Calculated properties

| crystal | space group | case | theory | remark | computed min. direct gap [eV] | lab value |
|---|---|---|---|---|---|---|
| WMo3Te8 | Pmm2 | +0.8% biaxial strain in the (010) plane | GW (G0W0@PBE) | - | 1.006 | - |
| GaB2P3 | Cmc21 | +1.2% biaxial strain in the (100) plane | PBE+D3(BJ) | - | 0.621 | - |
| ZrPtSe4 | P2/c | +0.5% biaxial strain in the (100) plane | HSE06@PBE | - | 0.826 | - |
| Li4AlGa3O8 | P1 | -1.2% biaxial strain in the (001) plane | DFT (r2SCAN) | - | 4.380 | - |
| lead monoxide (PbO) | - | 2D slab, +1% uniaxial strain along a shortest lattice vector | PBE0@PBE | - | 4.655 | - |
| Ga2NP | Cm | +1% uniaxial strain along [001] | LAK | - | 0.411 | - |
| ferroelectric LN | R3c | +2.4% biaxial strain in the (10-10) plane | HSE06@PBE | - | 5.305 | unstrained LiNbO3 (R3c): smallest direct gap = 4.12 eV (optical absorption) |
| PbSi5C6 | P3m1 | -3.6% biaxial strain in the (0001) plane, other dimensions held | GFN1-xTB (tight binding) | - | 2.255 | - |
| 2H-WTe2 | P63/mmc | - | GW (G0W0@LDA) | - | 1.368 | - |
| KBiSn2O6 | Amm2 | - | DFT (PBEsol) | - | 2.147 | - |
| KAu3S2 | C2/m | - | rSCAN | - | 1.434 | - |
| HfZrSi2O8 | I-4m2 | +1.5% biaxial strain in the (001) plane | PBE0@PBE | - | 8.107 | - |
| SnZnS2 | Pm | - | r2SCANh | doubtful: the step to a band edge, which was taken from another method's bands, may not hold here | 0.636 | - |
| Zr2SiGeO8 | Pmmm | -1.5% biaxial strain in the (010) plane | HSE06@PBE | - | 3.523 | - |
| InGaSe2 | R3m | - | HSE06@PBE | doubtful: the step to a band edge, which was taken from another method's bands, may not hold here | 0.746 | - |
| Li3ScGa2S6 | - | sheet, on the lattice of Li3AlGa2S6 | hybrid DFT (HSE06) | - | 3.957 | - |
| SnGeS2 | Cm | - | PW91 | - | 0.280 | - |
| HgZn4S3Se2 | R3m | - | DFT (PBEsol) | - | 0.189 | - |
| B2 cesium chloride | - | at 0.5 GPa | HSE06@PBE | - | 6.615 | CsCl (Pm-3m) at ambient pressure: band gap = 8.4 eV (approximate, exciton absorption not clearly separated, optical absorption) |
| CaSc2Sn2 | P4mm | - | hybrid DFT (HSE06) | doubtful: the step to a band edge, which was taken from another method's bands, may not hold here | 0.697 | - |
| CsPbSnI5 | Fmmm | - | PBE0 | - | 3.272 | - |
| bismuth(III) phosphate (BiPO4) | Cmcm | +2.25% biaxial strain in the (010) plane, other dimensions held | HSE06@PBE | - | 5.513 | - |
| Hf3SnO8 | C2/m | - | DFT (PBEsol) | - | 2.686 | - |
| Ga4N3P | P-6m2 | - | r2SCAN+rVV10 | doubtful: the gap is so narrow that the bands may be crossed or inverted | 0.215 | - |